Computed values

Ba₂AlTaO₆ (#225) by DFT (r2SCAN) (remark: without LO-TO splitting) -> highest phonon wavenumber at q = 0 (without LO–TO splitting) 782 cm-1
AlB₃N₄ (#115), +2.4% biaxial strain in the (001) plane by DFT-LDA -> total energy per atom referenced to zero strain 16.57 meV atom⁻¹, ⟨σ_∥⟩ (tension positive) 15.62 GPa
La₆InPb₃ (#25) by DFT (PBEsol) -> average volume per atom 32.3 A^3/atom
Ba3SrNb2O9 (P-3m1) by DFT (PBEsol) (remark: without LO-TO splitting) -> highest phonon wavenumber at q = 0 (without LO–TO splitting) 820 cm-1
LiCaRuGa3 (R3m), -1.5% biaxial strain in the (0001) plane by DFT (r2SCAN) -> strain perpendicular to the (0001) plane 0.932 %
Sr2MgPbS4 (P2/m) by DFT-LDA -> average volume per atom 23.8 A^3/atom
PdPtAuCu₂ (#8) by rev-vdW-DF2 -> D(E) averaged from about 0.2 eV below to about 0.2 eV above E_F 0.440 states/eV per atom
LaCuP (P63/mmc) by DFT (PBEsol) -> ρλ along the c-axis 21.24 10⁻¹⁶ Ω m², Poisson's ratio (Voigt–Reuss–Hill average) 0.238, polycrystalline longitudinal elastic wave velocity v_l 5.455 km s⁻¹, shear sound speed (polycrystalline) 3.200 km s⁻¹, θ_D from the mean sound velocity 393.6 K
ZrTi₃Cu₄ (#99) by DFT (PBEsol) -> E_form -0.13 eV/atom
Mo4S7Se (Cm) by r²SCAN+D3(BJ) (remark: doubtful: two programs disagree under rVV10) -> cell parameter a 25.50 Å
orthorhombic tridymite (SiO₂) (#20), -0.8% uniaxial strain along [100] by DFT (r2SCAN) -> calculated minimum direct band gap 6.352 eV; vs lab value: unstrained SiO2 (P42/mnm): optical gap 8.75 eV (single crystal, 290 K, optical absorption threshold)
scheelite-type LaAsO₄ by DFT (PBEsol) -> lowest ω_opt(Γ) (< 0 if imaginary) 111.4 cm-1, mean clamped-ion dielectric constant 4.095, n_avg (long-wavelength limit, mean over directions) 2.023, birefringence (n_e − n_o) -0.015
V₂Cr₃ (#139), +1% biaxial strain in the (110) plane by DFT (PBEsol) -> average volume per atom 11.9 A^3/atom
MoTlOCl₄ (#5) by DFT (r2SCAN) (remark: doubtful: it includes the strain energy of another functional's geometry) -> E_form -1.38 eV/atom
HfTe (#187), at 2 GPa by rev-vdW-DF2 -> calculated energy gap 0.00 eV
In₆PAs₃Sb₂ (#115) by DFT (PBEsol) -> bulk modulus K 52 GPa
ZrNi₃Si₂ (#191) by LDA (VWN) -> D(E) averaged from about 0.2 eV below to about 0.2 eV above E_F 1.137 states/eV per atom, maximum site-projected spin moment 0.000 μB
LiSrAs (#187), on the lattice of LiSrP by hybrid DFT (HSE06) -> calculated minimum direct band gap 1.633 eV
CdZn₄STe₄ (#82), on the lattice of MgZn4STe4 by DFT (r2SCAN) -> average nearest-neighbor distance 2.522 Å, average of the 4 shortest interatomic distances from the Cd site 2.797 Å
W2TaMo3 (Cmm2) by DFT (r2SCAN) -> average volume per atom 16.1 A^3/atom
Zr₃Ir₂AgAl₃ (#189) by DFT-LDA -> D(E) averaged from about 0.2 eV below to about 0.2 eV above E_F 0.303 states/eV per atom
Cs₂LiBiBr₆ (#225) by hybrid DFT (HSE06) -> average volume per atom 35.6 A^3/atom
K₂Ag₂SeTe (#187) by DFT (r2SCAN) (remark: doubtful: the gap is so narrow that the bands may be inverted) -> effective mass of electrons 0.10 mₑ
Al₂GaAsP₂ (#119) by hybrid DFT (HSE06) -> calculated energy gap 2.20 eV